Computed values

orthorhombic PtSi [Pnma] / DFT-PBEsol (remark: doubtful: it includes the strain energy of another functional's geometry) / formation energy: -0.72 eV/atom; vs measured: formation enthalpy -120 kJ/mol (298.15 K)
GeSb2Se2Te2 [R3m], sheet, 1 layer / HSEsol / calculated band gap: 0.87 eV
Ga4Sb3As [P-43m] / DFT-PBE / volume: 28.4 Å³/atom
FeMn, (101)-oriented slab, ≈8-Å-thick layer, film plane {111} in the underlying cubic frame, outermost Mn exchanged for Co / DFT-PBE (remark: doubtful: the cells may be in different spin or electronic states, so their differences needn't come from the stated change) / work function: 4.84 eV
monoclinic AuNi2 [C2/m], (100) facet, 6.5 Å slab / DFT (LDA) / net magnetic moment: 0.40 μB/atom
SnSi3C4 [P-43m], Al substituting for Sn, 1 in 8 / DFT (LDA) / substitution energy: -0.93 eV
tetragonal Rh2YSi2 [I4/mmm], point defect Co_Rh, on 1 of 10 sublattice sites / rSCAN / density of states within about 0.4 eV of the Fermi level: 0.425 states/eV per atom
tetragonal ScSi2TaO8 [I-4m2] / mBJ / calculated widest gap near the Fermi level: 5.033 eV / calculated gap between filled and empty levels: 5.033 eV
hexagonal FeNi [P-6m2], (11-20) facet, 7.4 Å slab / RPBE / density of states within about 0.2 eV of the Fermi level: 1.038 states/eV per atom / spin polarisation near the Fermi level: -64.93 % / largest spin moment on one atom: 3.067 μB
SnFe3, (0001)-oriented slab, ca. 8 Å thick / DFT-r2SCAN / net magnetic moment: 1.95 μB/atom
BaAg2SnS4 [I222], (001) surface, 12.5 Å film / SevenNet-l3i5 (machine-learned potential) / surface energy: 0.17 J/m2
monoclinic Zn4S2SeTe [Pm], neutral point defect S_Se, supercell size: 32 atoms, reference: pure elements / SevenNet-l3i5 (machine-learned potential) / formation energy: -0.06 eV
tetragonal AlPt [P4/mmm], (110) facet, 9.1 Å slab / SevenNet-l3i5 (machine-learned potential) / surface energy: 1.01 J/m2
GeSi7 [Pm], P substituting for Si (site 1 of 7), 1 in 28 / DFT-r2SCAN / lattice constant a: 6.341 Å / lattice constant b: 3.839 Å / lattice constant c: 6.686 Å / mean distance from the doped site to its 4 nearest neighbours: 2.362 Å / change in volume per atom: -0.430 %
orthorhombic ZnMg3O4 [Pmm2], point defect Cl_O (site 4 of 4), on 1 of 16 sublattice sites / DFT-PBEsol / lattice constant a: 3.544 Å / lattice constant b: 4.336 Å / lattice constant c: 6.113 Å / mean distance from the doped site to its 5 nearest neighbours: 2.387 Å / change in volume per atom: 5.574 %
CdZnSeTe [R3m], (11-20) surface, 8.6 Å film / rev-vdW-DF2+U (remark: doubtful: it includes the strain energy of another functional's geometry) / surface energy: 0.40 J/m2
orthorhombic ZnHg2Te3 [Imm2] / PBE+D3 (remark: without LO-TO splitting) / highest zone-center phonon frequency: 184 cm-1
monoclinic GaInAlPSb2 [P21], point defect Pb_Ga, on 1 of 4 sublattice sites / DFT-r2SCAN / lattice constant a: 6.136 Å / lattice constant b: 6.134 Å / lattice constant c: 9.624 Å / mean distance from the doped site to its 4 nearest neighbours: 2.924 Å / change in volume per atom: 3.198 %
ZrO2 (zirconia), (001)-oriented slab, ca. 14 Å thick / HSE06@PBE / electron affinity: 2.10 eV
trigonal WSeTe [P-3m1], two-dimensional (2D) nanosheet, 2 layers thick / HSE06@PBE / calculated band gap: 1.23 eV
AlN [F-43m], (110) surface, 4.7 Å film / DFT-PBE / surface energy: 2.30 J/m2
rhombohedral AlGa3Zn2O8 [R-3m], neutral point defect V_O (next to 1 Al, 2 Ga and 1 Zn), supercell size: 28 atoms, reference: pure elements / DFT-PBEsol / formation energy: 5.20 eV
rhombohedral SnP2O6 (tin(II) metaphosphate) [R3], point defect Si_P (site 1 of 2), 25% Si doping / PBE+D3(BJ) / net spin moment of the cell: 1 μB / largest spin moment on one atom: 0.132 μB
Na4OBr2 [I4/mmm], (001) surface, 7.3 Å film / DFT (LDA) / electron affinity: 2.34 eV